First-principles data

[DD-r2SCANH] BeCO₃ (space group P2₁3): excess of the least direct gap over the band gap by DD-r2SCANH = 0.05 eV
[r2SCAN+rVV10] antifluorite Li₂Te (space group Fm-3m): shear modulus = 20 GPa, Young's modulus = 49 GPa
[PBE] VO₂ (space group C2/m): volume = 17.1 Å³ per atom; vs expt.: VO2 (P21/c): volume 9.84 Å³/atom (diffraction)
[DD-r2SCANH with spin-orbit coupling] CoAu₃Cl₆ (space group C2/m): excess of the least direct gap over the band gap by DD-r2SCANH = 0.03 eV
[PBE] NbOCl2 (space group C2/m): formation energy = -1.85 eV per atom; vs expt.: NbOCl2 (C2): formation enthalpy -2.007 eV/atom (298 K)
[PBE] BaMgF₄ (space group Cmc2₁): density = 4.32 g/cm³, energy above competing phases = 2 meV/atom, cohesive energy = 5.04 eV/atom; vs expt.: density 4.5 g/cm³
[G0W0@r2SCAN] CsHgCl₃ (space group I4/mcm), start: r²SCAN: least direct gap by G0W0 from r2SCAN = 2.03 eV, excess of the least direct gap over the band gap by G0W0 from r2SCAN = 0.15 eV
[r2SCAN] RuNbO₄ (space group Cmmm): formation energy = -2.03 eV per atom
[r2SCAN+rVV10] La₂O₂I (space group P4/nmm): density = 5.51 g/cm³, energy above competing phases = 23 meV/atom, cohesive energy = 6.21 eV/atom, states at Fermi level = 0.24 per eV per atom
[r2SCAN] CsSbP₂O₇ (space group P312): density = 3.98 g/cm³, energy above competing phases = 110 meV/atom, cohesive energy = 4.83 eV/atom
[HSEsol] SrAs (space group P-62m): magnetic moment = 0.00 μB per atom
[r2SCAN] BeF₂ (space group Immm): magnetic moment = 0.00 μB per atom
[r2SCAN] CaPbTeO₆ (space group P312): shear modulus = 47 GPa, Young's modulus = 121 GPa
[r2SCAN] LiBeBN₂ (space group Cmme): volume = 9.9 Å³ per atom
[PBE linear response] FeNiPt₂ (space group P4/mmm), transition: Curie: Curie-Weiss temperature by linear response = 50 K
[r2SCAN+U] CoTiNbO₆ (space group R3), without spin polarization: formation energy = -2.45 eV per atom
[r2SCAN] Ba₂Ni₃Pd₁₂Ag₂ (space group R-3m): density = 9.90 g/cm³, energy above competing phases = 34 meV/atom, cohesive energy = 4.05 eV/atom, states at Fermi level = 0.69 per eV per atom
[r2SCAN] NdIrSb (space group P6₃mc): volume = 22.7 Å³ per atom
[PBE] alpha-Hf: volume = 22.5 Å³ per atom; vs expt.: volume 22.38 Å³/atom (diffraction)
[HSE06] LiAcTeF₂ (space group P-3m1): calculated least direct gap = 3.52 eV, density = 6.46 g/cm³, energy above competing phases = 33 meV/atom
[r2SCAN+rVV10] Ba2Eu2Bi2O (space group I4/mmm) (remark: the magnetic order is undecided): magnetic moment = 2.00 μB per atom
[PBEsol] Ni₄GaSi (space group Pmn2₁): volume = 10.9 Å³ per atom
[PBE] Rb₃BiO₄ (space group P2/c): calculated least direct gap = 0.90 eV
[PBE] CeRh2B2C (space group I4/mmm): volume = 12.6 Å³ per atom; vs expt.: volume 12.52 Å³/atom (diffraction)